Computed values

When CaMgNCl in #119 is calculated with HSE06@PBE, the calculated bandgap is 2.5 eV. In the lab, unstrained ZnAl2O4 (Fd-3m) shows a volume of 9.44 Å³/atom (diffraction). We ran DFT (PBEsol) on zinc aluminate spinel ((001) biaxial strain, ε = -2.4%) and found that its atomic volume is 9 Å^3/atom. We ran AM05 on AuCu9Sn2 in #156 (remark: doubtful: it includes the strain energy of another functional's geometry) and found that its formation energy from the elements is 0.3 eV atom⁻¹. We ran DFT (PBEsol) on silver chromium disulfide in #160 ((0001) biaxial strain, ε = +1%) and found that its lowest optical-branch frequency at the BZ center (negative for an imaginary mode) is 43.16 cm^-1. When lanthanum yttrium sulfide in #156 is calculated with DFT (PBEsol), the length of lattice vector a is 4.490 Å, the c lattice constant is 6.871 Å, the D_calc is 4.485 g/cm^3 and the ⟨dNN⟩ is 2.760 Å. As measured, NaOH (Cmcm) has a = 3.404 Å (alpha, orthorhombic, 300 K, Cmcm setting, synchrotron powder X-ray diffraction, on the paper's own axes) and a density of 2.03 g/cm³. When α-sodium hydroxide is calculated with DFT (PBE), the length of lattice vector a is 3.436 Å, the lattice parameter b is 11.61 Å, the c lattice constant is 3.422 Å, the D_calc is 1.947 g/cm^3, the ⟨dNN⟩ is 1.425 Å and the minimum first-shell distance around Na is 2.335 Å. When LaPb2TaO6 in R-3 (+1.2% shear strain between [11-20] and [0001]) is calculated with DFT (PBEsol), the calculated smallest valence-to-conduction band gap at the same k-point is 2.692 eV. When Pb2HfSnO6 in #107 is calculated with DFT (PBEsol), the reciprocal of the direction-averaged inverse hole effective mass is 0.647 mₑ. When Co2ZrV2 in #139 is calculated with PET-OMat-S (machine-learned potential) (remark: without LO-TO splitting), the highest phonon wavenumber at q = 0 (without LO–TO splitting) is 289 cm^-1. When TaWS2Se2 in P3m1 (+1% biaxial strain in the (0001) plane) is calculated with r2SCAN meta-GGA, the density of electronic states g(E) within roughly 0.4 eV on either side of the Fermi level is 0.321 states/eV per atom. As measured, Nb (Im-3m) has a volume of 18.56 Å³/atom (diffraction). We ran DFT (PBEsol) on bcc niobium and found that its atomic volume is 18 Å^3/atom. When silver orthovanadate in #2 is calculated with HSE06 hybrid DFT, the calculated smallest valence-to-conduction band gap at the same k-point is 2.461 eV. When Nb3AlC2 in #194 ((0001) biaxial strain, ε = +1%) is calculated with r2SCAN meta-GGA, the density of electronic states g(E) within roughly 0.4 eV on either side of the Fermi level is 0.296 states/eV per atom, the strain energy Es is 3.404 meV per atom and the mean in-plane stress σ∥ (positive = tensile) is 4.061 GPa. When TiW4 in C2/m is calculated with DFT (PBE), the density of electronic states g(E) within roughly 0.2 eV on either side of the Fermi level is 0.636 states/eV per atom. When Sr2RuNbO6 in #124 is calculated with MACE-MPA-0 (machine-learned potential), the formation energy from the elements is -2.5 eV atom⁻¹. We ran DFT (PBE) on rock-salt beryllium sulfide and found that its E − EZB is 559.2 meV per atom.